Simulation summary

tetragonal Li$_8$Ag [I4/mmm]
functional: DFT-r2SCAN
bulk modulus: 18 GPa

cubic Ca$_3$SbP [Pm-3m]
functional: r2SCAN+rVV10
bulk modulus: 42 GPa

B2 MgAg [Pm-3m]
functional: DFT-r2SCAN
bulk modulus: 71 GPa
experiment: bulk modulus 66.2 GPa (single crystal, 250 K, adiabatic)

orthorhombic In$_2$AlN$_3$ [Cmc2$_1$]
functional: r2SCAN+rVV10
bulk modulus: 166 GPa

triclinic MnTaO$_4$ [P-1]
functional: r2SCAN+U
bulk modulus: 177 GPa

cubic RhHgTl$_3$ [Pm-3m]
functional: r2SCAN+rVV10
bulk modulus: 55 GPa

orthorhombic Ni$_3$Rh$_5$ [Cmmm]
functional: DFT-r2SCAN
bulk modulus: 236 GPa

orthorhombic Sr$_2$GaGeP [Cmc2$_1$]
functional: r2SCAN+rVV10
bulk modulus: 44 GPa